Simulation summary

Compound & Space group & experiment & Method & B_0 [GPa] \\
\hline
open-framework silicon (Si24) & - & bulk modulus = 91 GPa (powder, synchrotron X-ray diffraction in a diamond anvil cell) & LDA & 84 \\
Na2SrCdSb2 (sodium strontium cadmium antimonide) & No. 26 & - & r²SCAN & 32 \\
Hf2Zr3S10 & C2/m & - & SevenNet-l3i5 (machine-learned potential) & 104 \\
InGaAlN3 (indium gallium aluminum nitride) & No. 156 & - & PET-MAD-S 1.6 (machine-learned potential) & 177 \\